First-principles data

We ran MACE-MPA-0 (machine-learned potential) on monoclinic ordered Na₁.₅Li₀.₅CO₃ [Cm, monoclinic] and found that its E_form is -1.9 eV atom⁻¹.
When Cl substituting for C in Zr2CSn MAX phase [P63/mmc] (1 in 8) is calculated with PET-MAD-S 1.6 (machine-learned potential), the substitutional energy is 1.0 eV.
We ran PBE on a neutral O vacancy (4-fold site) in rhombohedral ordered Cd₀.₅Zn₀.₅SnO₃ [R3, rhombohedral] (40-atom supercell, referenced to the pure elements) (remark: doubtful: it includes the strain energy of another functional's geometry) and found that its E_form is 2.9 eV.
When vanadium at the Ti position in rutile TiO₂ (substitution level 1/8) is calculated with PBEsol (remark: doubtful), the substitutional energy is 2.5 eV.
We ran PBE on the (110) facet of orthorhombic TiSnSe₄ [Imma, orthorhombic] (8.0 Å thin film) and found that its valence band maximum below the vacuum level is 5.8 eV.
As measured, Y2CoGa8 (P4/mmm) has a = 4.249, c = 11.053 Å (tetragonal Ho2CoGa8 type, powder XRD). When tetragonal Y₂CoGa₈ [P4/mmm, tetragonal] is calculated with PBE, the a is 4.245 angstrom and the unit cell dimension c is 11.15 angstrom.
We ran rev-vdW-DF2 on a 2D form of rhombohedral SrSbSe₃ [R3̄, rhombohedral] (2 monolayers) and found that its valence band maximum below the vacuum level is 6.1 eV.
When Ti5AlI2 [I4/mmm] is calculated with optB88-vdW, the DOS within ~0.2 eV of E_F is 1.034 states/eV per atom.
When the (001) facet of monoclinic YNbO₄ [P2₁, monoclinic] (15.8 Å thin film) is calculated with PBEsol, the surface formation energy is 1.8 J m⁻².
We ran PBEsol on the (110) surface of LiNO2 [Imm2] (13.9 Å film) and found that its valence band maximum below the vacuum level is 6.2 eV.
When Mg at the Ag position in orthorhombic LaAg₂ [Imma, orthorhombic] (substitution level 1/16) is calculated with PBE (remark: doubtful: it includes the strain energy of another functional's geometry), the substitutional energy is 0.2 eV.
When the (112̄0) facet of hexagonal ordered Mg₀.₅Zn₀.₅O [P6̄m2, hexagonal] (5.2 Å thin film) is calculated with PET-OMat-S (machine-learned potential), the surface formation energy is 1.1 J m⁻².